DFT results

AgHg2GaSe2S2 (space group Fmm2) by HSE06 → conduction-band effective mass 0.09 m0
FeLaF$_6$ (space group Fm$\bar{3}$m) by PET-OMat-S (machine-learned potential) → cell volume per atom 19.7 Å³/atom
hexagonal SnMn$_3$ by HSE06 → cell volume per atom 18.4 Å³/atom; vs experimental value: volume 15.77 Å³/atom (diffraction)
IrCr$_3$ (space group Pm$\bar{3}$n) by HSE06 → cell volume per atom 12.1 Å³/atom; vs experimental value: volume 12.71 Å³/atom (diffraction)
Pb$_2$RuBaO$_6$ (space group R$\bar{3}$), same cell size and shape as CaRuPb$_2$O$_6$ by OFR2 → DOS within ~0.2 eV of E$_F$ 0.324 states/eV per atom, spin polarization P close to the Fermi level 1.87 %, largest atomic spin magnetic moment 0.962 μB
Mg$_3$CaSb$_2$N$_6$ (space group P1) by optB86b-vdW → conduction-band effective mass 0.22 m0
TaZr$_3$N (space group Pm$\bar{3}$m) by SevenNet-0 (machine-learned potential) (remark: without LO-TO splitting) → highest Γ-point phonon frequency 422 1/cm
PtNiRh$_4$La$_2$B$_2$ (space group I4/mmm) by PBEsol → ΔH$_f$ -0.67 eV atom⁻¹
Hg2SnPbAs4 (space group I-42m) by LDA → DOS within ~0.2 eV of E$_F$ 0.158 states/eV per atom, polycrystalline shear modulus in the Voigt-Reuss-Hill approximation 20.46 GPa, VRH Young's modulus 54.85 GPa, C11 75.37 GPa, C12 47.32 GPa, C13 49.15 GPa
Tl$_3$SO$_4$F (space group P$\bar{4}$3m) by mBJ → harmonic mean of the directional hole effective masses 1.237 m0
Ca$_2$BaNa$_3$P$_2$Sb (space group Amm2) by MACE-MPA-0 (machine-learned potential) → bulk elastic modulus 39 GPa
Si (space group Ia$\bar{3}$), uniaxial strain ∥ [001]: -1.5% by modified Tersoff (force field) (remark: without LO-TO splitting) → highest Γ-point phonon frequency 520 1/cm; vs experimental value: unstrained Si (diamond cubic, Fd-3m): highest zone-centre phonon 520 cm⁻¹ (single crystal, micro-Raman)
VFeBi (space group P63/mmc) by PBEsol → C33 251.5 GPa, C44 21.42 GPa, Hill-averaged Poisson ratio 0.385, longitudinal sound velocity v$_l$ (polycrystalline) 4.050 km s⁻¹, polycrystalline transverse sound velocity 1.753 km s⁻¹, Θ$_D$ (elastic) 237.1 K
bismuthinite (Bi$_2$S$_3$) (space group Pnma), +3.6% shear deformation between [010] and [100] by DD-RSH-CAM → computed smallest direct gap 2.166 eV; vs experimental value: Bi2S3 (Pnma): smallest direct gap 1.7 eV (electrodeposited film)
AlB2-type TaB$_2$ by PBEsol (remark: doubtful: two programs disagree under PBEsol) → phonon-limited in-plane resistivity ρ$_{ab}$ at room temperature 9.591 μΩ-cm, ρ$_c$ (phonon-limited, 300 K) 9.328 μΩ-cm, electron-phonon coupling parameter 0.855; vs experimental value: resistivity 37 μΩ cm (hexagonal), resistivity 32.5 μΩ cm (298 K, probably sintered sample)
PtSnZr$_2$S$_8$ (space group P3m1) by rVV10 → C13 16.55 GPa, C33 38.78 GPa, C44 11.52 GPa, Hill-averaged Poisson ratio 0.248